crystal & symmetry & system & functional & remark & result & measured \\
\hline
Al3CuIr4 & P4/mmm, no. 123 & - & r2SCAN+rVV10 & doubtful: it includes the strain energy of another functional's geometry & E_f -0.8 eV per atom & - \\
K3F2Br & Immm, no. 71 & - & r²SCAN & - & average electronic part of the relative permittivity 2.145; n_avg (long-wavelength limit, mean over directions) 1.464 & - \\
Ga2AuLa & R-3m, no. 166 & +1.5% equibiaxial strain in (0001) & PET-MAD-S 1.6 (machine-learned potential) & - & lowest ω_opt(Γ) (< 0 if imaginary) 72.25 1/cm & - \\
NaLi2LaP2 & P-3m1 & - & GGA-PBEsol & - & electron effective mass 0.41 m_e & - \\
3R-CuLaO2 & - & +2.4% equibiaxial strain in (0001) & r²SCAN & without LO-TO splitting & ω_max(Γ) 648 1/cm & unstrained CuLaO2 (3-layer polytype, R-3m): highest zone-centre phonon = 652 cm⁻¹ (powder, Raman) \\
Mg2Ta2O7 & Fd-3m & - & SevenNet-l3i5 (machine-learned potential) & without LO-TO splitting & ω_max(Γ) 917 1/cm & - \\
CuCsSe & Cmcm, no. 63 & -1.2% uniaxial deformation along [100] & MACE-MPA-0+D3(BJ) (machine-learned potential) & - & lowest ω_opt(Γ) (< 0 if imaginary) 25.15 1/cm & - \\
Rb6H4IBr & C2/m, no. 12 & - & DD-r2SCANH & - & calculated lowest direct band-gap energy E_dir 5.981 eV & - \\
CaCu & Pm-3m & - & AM05 & without LO-TO splitting & ω_max(Γ) 166 1/cm & - \\
CdMg2O3 & I4/mmm, no. 139 & - & r²SCAN & - & lowest ω_opt(Γ) (< 0 if imaginary) 139.5 1/cm & - \\
TiRhCuSn & F-43m & - & PBEsol+DMFT & - & largest local d moment surviving at long times in the paramagnet 0.099 Bohr magnetons; max. d-shell μ_inst 1.614 Bohr magnetons; m*/m_band 1.150 & - \\
PtZr2S3Se3 & P3m1, no. 156 & - & SevenNet-l3i5+D3(BJ) (machine-learned potential) & - & lowest ω_opt(Γ) (< 0 if imaginary) 29.15 1/cm & - \\
Ga2AlAsBi2 & P3m1 & - & PET-MAD-S 1.6 (machine-learned potential) & - & atomic volume 29 Å³ per atom & - \\
ordered Hg0.25Zn0.75Se0.75Te0.25 & R3m, no. 160 & - & r²SCAN & - & electron effective mass 0.07 m_e & - \\
NbB3 & R-3m, no. 166 & - & GGA-PBEsol & - & C33 404.8 GPa; C44 197.4 GPa; polycrystalline Poisson's ratio ν (Hill average) 0.193; aggregate compressional wave velocity V_P 9.711 km/s; transverse acoustic velocity v_T in polycrystalline form 5.989 km/s; Debye temperature from elastic constants 920.2 K & - \\
ordered Ti0.75Zr0.25Ru & Pmmm, no. 47 & - & r2SCAN+SOC & - & atomic volume 15 Å³ per atom & - \\
MoZrN & Pmn21, no. 31 & in the TiMoN lattice & BEEF-vdW & - & density of states N(E) averaged over approximately E_F ± 0.2 eV 0.498 states/eV per atom & - \\
ordered GeS1.5Te0.5 & P3m1, no. 156 & - & HSE06 & - & density of states N(E) averaged over approximately E_F ± 0.2 eV 0.289 states/eV per atom & - \\
tetragonal SrTiO3 & I4/mcm & +3.6% shear strain between [110] and [001] & GGA-PBEsol & without LO-TO splitting & ω_max(Γ) 818 1/cm & unstrained SrTiO3 (cubic perovskite, Pm-3m): highest zone-centre phonon = 544 cm⁻¹ (single crystal, 300 K, infrared ellipsometry) \\
ordered ZnS0.5Te0.5 & P-4m2, no. 115 & -0.8% uniaxial deformation along [001] & GLLB-SC & - & calculated energy gap 1.8 eV & unstrained ZnS0.5Te0.5 (alloy): band gap = 2.36 eV \\
scheelite WSrO4 & I41/a, no. 88 & - & B3LYP & - & calculated energy gap 6.3 eV & - \\
AlIr2HfY & I-4m2, no. 119 & - & GGA-PBEsol & without LO-TO splitting & ω_max(Γ) 332 1/cm & - \\
ZnMg3S3Se & R3m & - & r²SCAN & - & E_f -1.4 eV per atom & - \\
ZrHf2Sr2O8 & C2/m, no. 12 & - & rVV10 & - & electron effective mass 1.29 m_e & - \\
Ag2SiTe3 & Cmc21 & - & PET-OMat-S (machine-learned potential) & - & atomic volume 31 Å³ per atom & - \\
AlHg3La & I4mm, no. 107 & - & HSE06 & - & density of states N(E) averaged over approximately E_F ± 0.2 eV 0.340 states/eV per atom; Hill shear modulus 33.38 GPa; Young's modulus (Voigt–Reuss–Hill average) 86.31 GPa; C11 113.3 GPa; C12 37.46 GPa; C13 54.47 GPa & - \\
AlHf4TiC2 & P-6m2, no. 187 & - & r2SCAN+SOC & - & density of states N(E) averaged over approximately E_F ± 0.2 eV 0.363 states/eV per atom & - \\
CoVSi & P-62m, no. 189 & - & r2SCAN+SOC & - & total magnetic moment per atom 0.4 μB/atom & - \\
orthorhombic GaLaO3 & - & - & r²SCAN & - & low-frequency dielectric constant 27 & static permittivity = 25 (orthorhombic, at 1 MHz) \\
AlSc2Cs3Sb3H3 & R3, no. 146 & - & HISS+SOC & - & calculated energy gap 2.4 eV & - \\
VRbBr6 & C2/m, no. 12 & - & HSE06 & - & E_f -1.0 eV per atom & - \\
ordered NaAl0.5Ga0.5Se2 & I-4, no. 82 & - & r²SCAN & - & E_f -1.1 eV per atom & - \\